PET-OMAD-S (machine-learned potential) run on Nb5Ta [C2/m] finished: lowest optical phonon at the zone centre (negative if imaginary) = 96.13 cm⁻¹
r²SCAN+D3(BJ)-ATM run on ScAlPAs [R3m] finished: lowest optical phonon at the zone centre (negative if imaginary) = 30.74 cm⁻¹, mean electronic relative permittivity = 8.124, long-wavelength refractive index (mean over directions) = 2.850
GGA-PBEsol run on 2H-GaAs, ε_biax = +1.5% in the (11-20) plane finished: lowest optical phonon at the zone centre (negative if imaginary) = 54.97 cm⁻¹
HSE06+D3(BJ) run on SiTe2 [Ibam], under 6 GPa pressure finished: lowest optical phonon at the zone centre (negative if imaginary) = 48.11 cm⁻¹
BEEF-vdW run on WMoS4 [P-6m2] finished: lowest optical phonon at the zone centre (negative if imaginary) = 16.59 cm⁻¹
PET-OMat-S (machine-learned potential) run on Ti3MoRu4 [P4/mmm] finished: lowest optical phonon at the zone centre (negative if imaginary) = 84.54 cm⁻¹
GGA-PBEsol run on CeScSi [I4/mmm], ε_biax = -3% in the (001) plane finished: lowest optical phonon at the zone centre (negative if imaginary) = 60.25 cm⁻¹
vdW-DF3-opt2 run on Rb2AuBr [Fm-3m] finished: lowest optical phonon at the zone centre (negative if imaginary) = 57.89 cm⁻¹
r²SCAN run on PbTe [P63/mmc] (remark: doubtful: differences from other cells or methods may come from unequal k-meshes, smearings or other settings) finished: lowest optical phonon at the zone centre (negative if imaginary) = -27.67 cm⁻¹
r²SCAN run on ordered RhSn1.5Si0.5 [Fmm2] finished: lowest optical phonon at the zone centre (negative if imaginary) = 25.13 cm⁻¹
GGA-PBEsol run on 4H-ZnS, -2.4% axial strain in the [11-20] direction finished: lowest optical phonon at the zone centre (negative if imaginary) = 54.09 cm⁻¹, mean lattice thermal conductivity at 300 K = 33.19 W/(m K), lattice thermal conductivity across the c axis at 300 K = 33.19 W/(m K), lattice thermal conductivity along the c axis at 300 K = 33.18 W/(m K), mean lattice thermal conductivity at 300 K with a single isotope of each element = 37.38 W/(m K); vs lab value: unstrained ZnS (F-43m): thermal conductivity = 27 W/(m K) (300 K); unstrained ZnS (cubic, F-43m): thermal conductivity = 0.27 W/(cm K) (300 K); unstrained ZnS (wurtzite, P63mc): thermal conductivity = 27 W/(m K) (in the basal plane)
WC run on BaMgCu [P4/nmm], lattice parameters set to BaMgAu values (remark: doubtful: it relaxed to a cell whose proportions differ from the given one's by over 8%) finished: lowest optical phonon at the zone centre (negative if imaginary) = 60.35 cm⁻¹
r²SCAN run on TiIr [Cmmm], (001) plane strained biaxially by +1.5%, remaining dimensions unchanged finished: lowest optical phonon at the zone centre (negative if imaginary) = 94.95 cm⁻¹
HSE run on NiTe2 [Pnnm] finished: lowest optical phonon at the zone centre (negative if imaginary) = 55.44 cm⁻¹
HSE run on BaCaIrAgN [Imma] finished: lowest optical phonon at the zone centre (negative if imaginary) = 17.15 cm⁻¹
GGA-PBEsol run on TiMo5Sb2 [P-4m2] finished: lowest optical phonon at the zone centre (negative if imaginary) = 112.5 cm⁻¹, resistivity from phonons at 300 K (in the basal plane) = 18.44 μΩ cm, resistivity from phonons at 300 K (along c) = 23.74 μΩ cm, electron-phonon coupling constant λ = 0.449, electrons' mean free path at 300 K = 5.740 nm
HSE run on Hf2Zr2O [P4/mmm] finished: lowest optical phonon at the zone centre (negative if imaginary) = 110.2 cm⁻¹
r²SCAN run on Ba2TiSnO6 [Fm-3m], at 6 GPa finished: lowest optical phonon at the zone centre (negative if imaginary) = 134.2 cm⁻¹, mean lattice thermal conductivity at 300 K = 10.98 W/(m K), mean lattice thermal conductivity at 300 K with a single isotope of each element = 11.14 W/(m K)
GGA-PBEsol run on rock-salt InN [Fm-3m], -1.5% axial strain in the [110] direction finished: lowest optical phonon at the zone centre (negative if imaginary) = 245.1 cm⁻¹
r²SCAN run on LaBiAl2O6 [R3] finished: lowest optical phonon at the zone centre (negative if imaginary) = 80.47 cm⁻¹
r²SCAN run on Mo2Co3Ni [P-6m2] (remark: doubtful) finished: lowest optical phonon at the zone centre (negative if imaginary) = 67.29 cm⁻¹
HISS run on BiCuO4 [Cmmm], (001) plane strained biaxially by +1%, remaining dimensions unchanged (remark: doubtful: it relaxed to a cell whose proportions differ from the given one's by over 8%) finished: lowest optical phonon at the zone centre (negative if imaginary) = -455.4 cm⁻¹
HSE run on ordered Mg0.5Cd0.5SiP2 [I-4] finished: lowest optical phonon at the zone centre (negative if imaginary) = 92.54 cm⁻¹
GGA-PBEsol run on CaZnAsN [P4/nmm] finished: lowest optical phonon at the zone centre (negative if imaginary) = -139.1 cm⁻¹
GGA-PBEsol run on B2NAs [P-4m2], +0.8% axial strain in the [001] direction finished: lowest optical phonon at the zone centre (negative if imaginary) = 306.6 cm⁻¹
rigid-ion Morse (force field) run on SnSi2O6 [Ima2] finished: lowest optical phonon at the zone centre (negative if imaginary) = 29.40 cm⁻¹
r²SCAN run on TaNO [C2/m], -1.5% axial strain in the [001] direction finished: lowest optical phonon at the zone centre (negative if imaginary) = 64.65 cm⁻¹, mean electronic relative permittivity = 6.732, long-wavelength refractive index (mean over directions) = 2.595
rVV10 run on Cu2CrS4 [P-42m] finished: lowest optical phonon at the zone centre (negative if imaginary) = 89.93 cm⁻¹
r²SCAN run on Al3NPAs [Imm2] finished: lowest optical phonon at the zone centre (negative if imaginary) = 112.7 cm⁻¹, mean lattice thermal conductivity at 300 K = 25.07 W/(m K), mean lattice thermal conductivity at 300 K with a single isotope of each element = 25.07 W/(m K)
r²SCAN run on ordered In0.25Al0.75As [Pmm2] finished: lowest optical phonon at the zone centre (negative if imaginary) = 64.91 cm⁻¹, mean lattice thermal conductivity at 300 K = 26.30 W/(m K), mean lattice thermal conductivity at 300 K with a single isotope of each element = 26.35 W/(m K)
HSE run on HfTi5C3 [P31m] finished: lowest optical phonon at the zone centre (negative if imaginary) = 171.1 cm⁻¹
r²SCAN run on ordered In0.8Ga0.2P0.2As0.8 [Imm2], -0.8% axial strain in the [010] direction finished: lowest optical phonon at the zone centre (negative if imaginary) = 45.16 cm⁻¹